Computed values

1. clausthalite (PbSe): r2SCAN+rVV10 polycrystalline shear modulus in the Voigt-Reuss-Hill approximation 31.26 GPa, E_VRH 79.12 GPa, c11 142.9 GPa, c12 12.88 GPa, c44 18.22 GPa; vs expt.: shear modulus = 25.4 GPa, Young's modulus = 65.2 GPa (300 K, ultrasonic pulse-echo), C11 = 117.8 GPa (cubic, single crystal, 298 K), C12 = 19 GPa (cubic), C44 = 15.9 GPa (300 K)
2. Al6P4SbAs (space group Pm): GFN1-xTB (tight binding) polycrystalline shear modulus in the Voigt-Reuss-Hill approximation 31.16 GPa, E_VRH 81.12 GPa
3. CuAuSn6Bi2 (space group C2): MACE-MPA-0 (machine-learned potential) polycrystalline shear modulus in the Voigt-Reuss-Hill approximation 7.64 GPa, E_VRH 21.72 GPa, Hill-averaged Poisson ratio 0.422, polycrystalline P-wave velocity 2.552 km/s, polycrystalline transverse sound velocity 0.938 km/s, Debye temperature from elastic wave velocities 106.2 K
4. HfTiRuN3 (space group P3m1): PET-OMAD-S (machine-learned potential) polycrystalline shear modulus in the Voigt-Reuss-Hill approximation 155.4 GPa, E_VRH 388.4 GPa, c11 507.9 GPa, c12 164.7 GPa, c13 158.7 GPa, c33 372.8 GPa
5. ZnSnO3 (space group R-3), on the lattice of ZnGeO3: PBEsol polycrystalline shear modulus in the Voigt-Reuss-Hill approximation 65.42 GPa, E_VRH 183.4 GPa, c11 447.6 GPa, c12 318.9 GPa, c13 248.8 GPa
6. AlSb (space group F-43m): rSCAN polycrystalline shear modulus in the Voigt-Reuss-Hill approximation 32.88 GPa, E_VRH 82.45 GPa, c11 86.54 GPa, c12 40.41 GPa, c44 41.70 GPa; vs expt.: shear modulus = 31.9 GPa, Young's modulus = 79.4 GPa (zincblende, isotropic polycrystal average), C11 = 89.39 GPa (sphalerite, 300 K, ultrasonic wave propagation), C12 = 44.27 GPa (single crystal, 300 K), C44 = 41.55 GPa (sphalerite, 300 K, ultrasonic wave propagation)
7. NaOH (space group Pbcm): PBEsol+D3 polycrystalline shear modulus in the Voigt-Reuss-Hill approximation 24.73 GPa, E_VRH 62.53 GPa, Hill-averaged Poisson ratio 0.264, polycrystalline P-wave velocity 5.612 km/s, polycrystalline transverse sound velocity 3.176 km/s
8. In3P2As (space group I-4m2): LDA polycrystalline shear modulus in the Voigt-Reuss-Hill approximation 31.83 GPa, E_VRH 82.45 GPa, c11 116.7 GPa, c12 31.16 GPa, c13 53.31 GPa
9. InAlO3 (space group Pm-3m): PBE polycrystalline shear modulus in the Voigt-Reuss-Hill approximation 81.54 GPa, E_VRH 212.4 GPa, c11 265.6 GPa, c12 136.1 GPa, c44 95.11 GPa, Hill-averaged Poisson ratio 0.302
10. MgHgSe2 (space group P3m1): PET-OMat-S (machine-learned potential) polycrystalline shear modulus in the Voigt-Reuss-Hill approximation 14.98 GPa, E_VRH 40.30 GPa, c11 64.86 GPa, c12 36.89 GPa, c13 28.81 GPa, c33 70.83 GPa
11. TiSiC2 (space group P63mc): PET-OMAD-S (machine-learned potential) polycrystalline shear modulus in the Voigt-Reuss-Hill approximation 78.54 GPa, E_VRH 205.6 GPa, c11 318.7 GPa, c12 114.1 GPa, c13 103.2 GPa, c33 336.9 GPa
12. MnFeCo2Ni4 (space group Pmm2): MACE-MPA-0 (machine-learned potential) polycrystalline shear modulus in the Voigt-Reuss-Hill approximation 93.59 GPa, E_VRH 239.7 GPa
13. HLuO2 (space group Pmn21): PET-OMAD-S (machine-learned potential) polycrystalline shear modulus in the Voigt-Reuss-Hill approximation 59.59 GPa, E_VRH 150.4 GPa, Hill-averaged Poisson ratio 0.262, polycrystalline P-wave velocity 4.817 km/s, polycrystalline transverse sound velocity 2.737 km/s, Debye temperature from elastic wave velocities 409.2 K
14. FeSi (space group P213), at the lattice parameters of OsSi: PET-OMat-S (machine-learned potential) polycrystalline shear modulus in the Voigt-Reuss-Hill approximation 58.55 GPa, E_VRH 96.46 GPa, c11 73.75 GPa, c12 -1.21 GPa, c44 78.96 GPa, Hill-averaged Poisson ratio -0.176; vs expt.: unstrained FeSi (P213): shear modulus = 116.5 GPa (ultrasonic interferometry with synchrotron X-rays), Young's modulus = 310 GPa, C11 = 346.3 GPa (single crystal, 6.5 K, ultrasonic pulse-echo), C12 = 112.9 GPa (single crystal, 292.8 K, ultrasonic pulse-echo), C44 = 139.2 GPa (single crystal, 6.5 K, ultrasonic pulse-echo)
15. GePbC2 (space group P-6m2): rVV10 polycrystalline shear modulus in the Voigt-Reuss-Hill approximation 28.97 GPa, E_VRH 74.12 GPa, c11 246.5 GPa, c12 118.8 GPa, c13 8.03 GPa, c33 25.88 GPa
16. PbSrSn2O6 (space group Fm-3m): MACE-MPA-0 (machine-learned potential) polycrystalline shear modulus in the Voigt-Reuss-Hill approximation 78.88 GPa, E_VRH 197.6 GPa, c11 250.7 GPa, c12 74.56 GPa, c44 73.29 GPa, Hill-averaged Poisson ratio 0.253
17. In5P3As2 (space group I-4m2): PBE (remark: doubtful) polycrystalline shear modulus in the Voigt-Reuss-Hill approximation 27.54 GPa, E_VRH 70.43 GPa, c11 96.01 GPa, c12 23.32 GPa, c13 40.46 GPa, c33 77.45 GPa
18. Sn4SeSTe2 (space group P4/mmm): PET-OMat-S (machine-learned potential) polycrystalline shear modulus in the Voigt-Reuss-Hill approximation 21.47 GPa, E_VRH 56.36 GPa, c11 120.5 GPa, c12 14.65 GPa, c13 15.89 GPa, c33 117.8 GPa
19. Pb5C4Ge (space group P3m1): PET-OMAD-S (machine-learned potential) polycrystalline shear modulus in the Voigt-Reuss-Hill approximation 24.80 GPa, E_VRH 66.79 GPa, c11 113.8 GPa, c12 54.65 GPa, c13 51.37 GPa, c33 110.4 GPa
20. TiCu (space group R-3m): EAM (force field) (remark: doubtful: it relaxed to a cell whose proportions differ from the given one's by over 8%) polycrystalline shear modulus in the Voigt-Reuss-Hill approximation 29.02 GPa, E_VRH 78.65 GPa, c11 159.9 GPa, c12 71.05 GPa, c13 51.78 GPa, c33 147.4 GPa; vs expt.: TiCu (amorphous): Young's modulus = 96.7 GPa (293 K)
21. rutile SnO2: LDA polycrystalline shear modulus in the Voigt-Reuss-Hill approximation 91.58 GPa, E_VRH 239.4 GPa, c11 246.8 GPa, c12 180.1 GPa, c13 154.8 GPa, c33 428.4 GPa; vs expt.: shear modulus = 101 GPa (single crystal, Voigt-Reuss-Hill average of ultrasonic elastic constants), Young's modulus = 263 GPa (298 K), C11 = 261.7 GPa (single crystal), C12 = 177.2 GPa (single crystal), C13 = 155.5 GPa (cassiterite (rutile structure), 298 K), C33 = 449.6 GPa (cassiterite (rutile structure), 298 K)
22. TaNbO4 (space group P-421m): MACE-MPA-0 (machine-learned potential) polycrystalline shear modulus in the Voigt-Reuss-Hill approximation 73.53 GPa, E_VRH 200.8 GPa, c11 307.5 GPa, c12 222.5 GPa, c13 209.3 GPa, c33 349.6 GPa
23. Cu2PbSnTe4 (space group I-4): SevenNet-0 (machine-learned potential) polycrystalline shear modulus in the Voigt-Reuss-Hill approximation 6.55 GPa, E_VRH 18.55 GPa, c11 43.49 GPa, c12 33.65 GPa, c13 32.34 GPa, c33 42.50 GPa
24. CdS (space group Fm-3m), on the lattice of MnS: PBE polycrystalline shear modulus in the Voigt-Reuss-Hill approximation 53.18 GPa, E_VRH 143.3 GPa, c11 290.8 GPa, c12 88.83 GPa, c44 33.59 GPa; vs expt.: unstrained CdS (hexagonal, P63mc): shear modulus = 15 GPa (293 K, polycrystal average from single-crystal data), Young's modulus = 42 GPa (polycrystal, 293 K)
25. wurtzite AlAs: PET-MAD-S 1.6 (machine-learned potential) polycrystalline shear modulus in the Voigt-Reuss-Hill approximation 39.75 GPa, E_VRH 100.1 GPa, E − E(P63/mmc) -314.3 meV per atom; vs expt.: AlAs (F-43m): shear modulus = 42.4 GPa, Young's modulus = 116 GPa
26. Ba4Zr3SnO12 (space group P4/mmm): MACE-MPA-0 (machine-learned potential) polycrystalline shear modulus in the Voigt-Reuss-Hill approximation 83.85 GPa, E_VRH 210.6 GPa, c11 270.1 GPa, c12 79.15 GPa, c13 80.17 GPa, c33 272.8 GPa
27. Ni3Al4 (space group Cm): MEAM (force field) (remark: doubtful: it relaxed to a cell whose proportions differ from the given one's by over 8%) polycrystalline shear modulus in the Voigt-Reuss-Hill approximation 54.27 GPa, E_VRH 141.4 GPa, Hill-averaged Poisson ratio 0.303, polycrystalline P-wave velocity 6.118 km/s, polycrystalline transverse sound velocity 3.251 km/s, Debye temperature from elastic wave velocities 458.6 K
28. Cs2HgSe (space group Fm-3m): PBE+D3(BJ) polycrystalline shear modulus in the Voigt-Reuss-Hill approximation 7.96 GPa, E_VRH 20.27 GPa, c11 20.93 GPa, c12 11.93 GPa, c44 11.65 GPa
29. MoCo2Al (space group Fm-3m): PET-OMat-S (machine-learned potential) polycrystalline shear modulus in the Voigt-Reuss-Hill approximation 43.61 GPa, E_VRH 121.0 GPa, c11 190.0 GPa, c12 173.4 GPa, c44 108.9 GPa, Hill-averaged Poisson ratio 0.387
30. VHfSiN (space group R3m): PET-MAD-S 1.6 (machine-learned potential) polycrystalline shear modulus in the Voigt-Reuss-Hill approximation 80.83 GPa, E_VRH 209.6 GPa, c11 240.9 GPa, c12 97.72 GPa, c13 143.2 GPa, c33 338.9 GPa
31. HgTe (space group F-43m), at the lattice parameters of CdTe: PBEsol (remark: doubtful) polycrystalline shear modulus in the Voigt-Reuss-Hill approximation 13.24 GPa, E_VRH 36.28 GPa, c11 56.21 GPa, c12 41.78 GPa, c44 19.86 GPa, Hill-averaged Poisson ratio 0.370; vs expt.: unstrained HgTe (F-43m): shear modulus = 14.7 GPa, Young's modulus = 39.4 GPa (290 K, Hill average from single-crystal stiffnesses), Poisson's ratio = 0.344 (isotropic average of measured elastic constants); unstrained HgTe (zinc blende, F-43m): C11 = 53.6 GPa (300 K), C44 = 21.1 GPa (300 K); unstrained HgTe (zincblende, F-43m): C12 = 35.8 GPa (300 K)
32. TaZn2 (space group Fd-3m), at the lattice parameters of HfZn2: PET-OMat-S (machine-learned potential) polycrystalline shear modulus in the Voigt-Reuss-Hill approximation 62.30 GPa, E_VRH 155.5 GPa, c11 198.7 GPa, c12 55.09 GPa, c44 56.66 GPa